Simulation summary

| Formula | Space group | lab value | Functional | Remark | Formation energy [eV per atom] |
|---|---|---|---|---|---|
| HfZr3O8 | Immm | - | TPSS | doubtful: it includes the strain energy of another functional's geometry | -3.48 |
| SiC | P-6m2, hexagonal | SiC (phase not stated): formation enthalpy = -65.3 kJ/mol (298 K) | DFT (PBE) | - | 1.03 |
| Ta3Ru3Ge2Si | P-6, hexagonal | - | DFT (PBEsol) | - | -0.48 |
| ScAlO3 | R3c, rhombohedral | - | SevenNet-l3i5 (machine-learned potential) | - | -3.23 |
| NiAgIn4 | I422, tetragonal | - | RPBE | doubtful: it includes the strain energy of another functional's geometry | -0.01 |
| Fe3Co2Ni3 | P-4m2, tetragonal | - | DFT (PBE) | doubtful: it includes the strain energy of another functional's geometry | -0.02 |
| Ga2SeS | P63mc | - | PBEsol+D3 | - | -0.67 |
| Y2Zn17 | R-3m, rhombohedral | formation enthalpy = -533 kJ/mol (298 K, Zn vapour pressure) | DFT (PBEsol) | doubtful: it includes the strain energy of another functional's geometry | -0.25 |
| zeta′-Au5Sn | - | formation enthalpy = -34.8 kJ/mol (ζ′, hcp) | DFT (PBE) | - | -0.04 |
| Ge2BiSb3Se8 | C222, orthorhombic | - | DFT (PBE) | doubtful: it includes the strain energy of another functional's geometry | -0.13 |
| MgMn3Ge2O8 | C2/m, monoclinic | - | PBE+U | - | -2.19 |
| CaPbSn2O6 | Amm2, orthorhombic | - | DFT (PBEsol) | - | -1.93 |
| K3SbCl6 | Fm-3m, cubic | - | DFT (PBEsol) | - | -1.51 |
| ScGe2InTe5 | P3m1, trigonal | - | rev-vdW-DF2 | - | -0.44 |
| Pb6S5Se | P2/m, monoclinic | - | DFT (r2SCAN) | - | -0.67 |
| WMo2N3 | C2/m | - | DFT (r2SCAN) | doubtful: it includes the strain energy of another functional's geometry | -0.41 |
| LaCo2Al3 | Cmcm, orthorhombic | - | DFT (PBE) | - | -0.50 |
| Cu2InGaO4 | C2/m, monoclinic | - | DFT (LDA) | doubtful: it includes the strain energy of another functional's geometry | -1.49 |
| H2HgSiO4 | Pm, monoclinic | - | MACE-MPA-0 (machine-learned potential) | - | -1.44 |
| CuAsSe2 | R3m, rhombohedral | CuAsSe2 (phase not stated): formation enthalpy = -73.8 kJ/mol (298 K, EMF) | DFT (PBE) | - | -0.02 |
| Mg3CdZn2Se6 | P3m1 | - | DFT (PBEsol) | - | -0.89 |
| In3Ga3Al2As8 | P3m1 | - | PET-OMat-S (machine-learned potential) | - | -0.30 |
| 2H-AlP | - | AlP (F-43m): formation enthalpy = -166.5 kJ/mol (single crystal, 298 K) | LAK | - | -0.75 |
| CaAl2ZrO6 | P4/mmm | - | DFT (PBE) | - | -2.87 |